Simulation summary

Y2MgBe4S (space group R-3m, no. 166) was studied in r2SCAN, where its mass per unit volume equals 3.50 g/cm3, its ΔE vs. competing phases equals 136 meV/atom, its cohesive energy E_c equals 4.08 eV per atom and its D(E_F) equals 0.39 per eV per atom.
Within r2SCAN, Gd2Pt15In3 (space group R-3m) is found to have a net spin moment of 0.71 Bohr magnetons per atom.
Within r2SCAN, MgMn3C4 (space group P-43m, no. 215) is found to have an average volume per atom of 11.5 Å³/atom.
ThI3Cl (space group P4_1, no. 76) was studied in r²SCAN+rVV10, where its heat of formation equals -1.66 eV per atom.
CsAuF2 (space group I4/mcm) was studied in HSE06, where its computed band gap equals 4.01 eV.
Within HSE06, Ga2Ge2Se (space group I4_1/amd, no. 141) is found to have a computed band gap of 0.00 eV.
K4Ag2Te3 (space group Cmcm, no. 63) was studied in HSE06, where its computed minimum direct band gap equals 2.70 eV.
MoBrF2 (space group Immm, no. 71) was studied in r²SCAN+rVV10, where its maximum local magnetic moment equals 1.68 μ_B and its μ_0M_s equals 0.43 T.
Within r²SCAN+rVV10, K2Ir3Te6 (space group R-3, no. 148) is found to have a computed band gap of 0.00 eV.
Within r²SCAN+D3, Se (space group P3_121, no. 152) is found to have an average volume per atom of 22.2 Å³/atom. Measurements on Se (P3121) find a volume of 26.10 Å³/atom (diffraction).
Within r2SCAN, Al(OH)F2 (space group C2/m, no. 12) is found to have a mass per unit volume of 2.50 g/cm3, a ΔE vs. competing phases of 23 meV/atom and a cohesive energy E_c of 5.02 eV per atom.
Within PBE, Sc6NiTe2 (space group P-62m, no. 189) is found to have a mass per unit volume of 4.94 g/cm3, a ΔE vs. competing phases of -18 meV/atom, a cohesive energy E_c of 4.50 eV per atom and a D(E_F) of 1.46 per eV per atom.
NaSr2AuO4 (space group P4/mmm, no. 123) was studied in r2SCAN, where its heat of formation equals -2.00 eV per atom.
ordered LiC6I0.5Br0.5 (space group P1, no. 1) was studied in r²SCAN+rVV10, where its average volume per atom equals 13.6 Å³/atom.
Within r2SCAN, Rb5AuBi2 (space group C2/m, no. 12) is found to have a net spin moment of 0.00 Bohr magnetons per atom.
Within r2SCAN, Y3Fe2Si3 (space group Cmcm) is found to have a maximum local magnetic moment of 2.36 μ_B, a μ_0M_s of 0.00 T, a Fermi-level spin polarization magnitude of 0.0 % and an energy advantage of parallel spin alignment over the best alternative arrangement of -53 meV per magnetic atom.
Within r2SCAN, phenacite-type Li2MoO4 is found to have a net spin moment of 0.00 Bohr magnetons per atom.
Within PBE, Mn2Zn (space group P6/mmm) is found to have an average volume per atom of 12.9 Å³/atom.
Within r2SCAN, Pt5Si2 (space group I4/mmm) is found to have a mass per unit volume of 15.47 g/cm3, a cohesive energy E_c of 6.04 eV per atom and a D(E_F) of 0.255 per eV per atom.
Within r2SCAN, KLaHf2S6 (space group C2/m, no. 12) is found to have a heat of formation of -1.95 eV per atom.
Li5Ni3O8 (space group P2/m, no. 10) was studied in r2SCAN (remark: the magnetic order is undecided), where its maximum local magnetic moment equals 1.45 μ_B, its μ_0M_s equals 0.09 T, its Fermi-level spin polarization magnitude equals 11 % and its energy advantage of parallel spin alignment over the best alternative arrangement equals 0.0 meV per magnetic atom.
NiTiO2F2 (space group I4_1md, no. 109) was studied in r²SCAN+U, where its average volume per atom equals 10.8 Å³/atom.
KRuO3 (space group Fd-3m, no. 227) was studied in r2SCAN, where its mass per unit volume equals 4.56 g/cm3 and its cohesive energy E_c equals 4.51 eV per atom.
Within r2SCAN, CsMnO2 (space group I-42d, no. 122) is found to have a ΔE vs. competing phases of 102 meV/atom and a D(E_F) of 0.33 per eV per atom.